PET-OMat-S (machine-learned potential) predicts that Ge9Pb (Imm2) (remark: without LO-TO splitting) has a maximum zone-center phonon frequency (no LO-TO splitting) of 267 cm-1.
DFT-LDA gives wurtzite Si0.5Ge0.5 (+1.2% uniaxial strain parallel to [11-20]) (remark: without LO-TO splitting) a maximum zone-center phonon frequency (no LO-TO splitting) of 412 cm-1. Experimentally, Si0.5Ge0.5 (diamond-type random alloy, Fd-3m) has a highest zone-centre phonon of 490 cm⁻¹ (film, 300 K, Raman scattering).
GFN1-xTB (tight binding) predicts that Al4SbP3 (P-43m) (-1% uniaxial strain along [001]) (remark: without LO-TO splitting) has a maximum zone-center phonon frequency (no LO-TO splitting) of 386 cm-1.
DFT (PBE) gives N5Sc4Y (I4/mmm) (remark: without LO-TO splitting) a maximum zone-center phonon frequency (no LO-TO splitting) of 617 cm-1.
PET-OMat-S (machine-learned potential) predicts that CN2Nb3 (Amm2) (remark: without LO-TO splitting) has a maximum zone-center phonon frequency (no LO-TO splitting) of 700 cm-1.
GFN1-xTB (tight binding) gives TaW7 (P2/m) (remark: without LO-TO splitting) a maximum zone-center phonon frequency (no LO-TO splitting) of 258 cm-1.
DFT (PBEsol) gives CsF6KNi (F-43m) (with the lattice vectors of CsRbNiF6) (remark: without LO-TO splitting) a maximum zone-center phonon frequency (no LO-TO splitting) of 631 cm-1.
PET-OMat-S (machine-learned potential) gives ordered W0.5Mo0.5N (P6_3/mmc) (+0.75% (0001) biaxial strain) (remark: without LO-TO splitting) a maximum zone-center phonon frequency (no LO-TO splitting) of 575 cm-1.
GFN1-xTB (tight binding) gives SSeZr (C2/m) (-0.75% uniaxial strain parallel to [010]) (remark: doubtful: it relaxed to a cell whose proportions differ from the given one's by over 8%; without LO-TO splitting) a maximum zone-center phonon frequency (no LO-TO splitting) of 277 cm-1.
DFT (PBE) predicts that CaO6PbTi2 (I4mm) (remark: without LO-TO splitting) has a maximum zone-center phonon frequency (no LO-TO splitting) of 803 cm-1.
DFT (PBEsol) gives cubic tantalum(IV) carbide (remark: without LO-TO splitting) a maximum zone-center phonon frequency (no LO-TO splitting) of 563 cm-1.
DFT (PBEsol) gives AlN2Y (P3m1) (remark: without LO-TO splitting) a maximum zone-center phonon frequency (no LO-TO splitting) of 753 cm-1.
rSCAN gives Ge3Si (P3m1) (-1.5% uniaxial strain along [0001]) (remark: without LO-TO splitting) a maximum zone-center phonon frequency (no LO-TO splitting) of 410 cm-1.
DFT-LDA gives Al3AsP2 (P3m1) (+0.75% uniaxial strain parallel to [0001]) (remark: without LO-TO splitting) a maximum zone-center phonon frequency (no LO-TO splitting) of 438 cm-1.
DFT (PBEsol) predicts that GeHfO8Sn2 (Pm) (remark: without LO-TO splitting) has a maximum zone-center phonon frequency (no LO-TO splitting) of 780 cm-1.
DFT (PBEsol) predicts that Sc2ZnPb (P4/mmm) (remark: without LO-TO splitting) has a maximum zone-center phonon frequency (no LO-TO splitting) of 222 cm-1.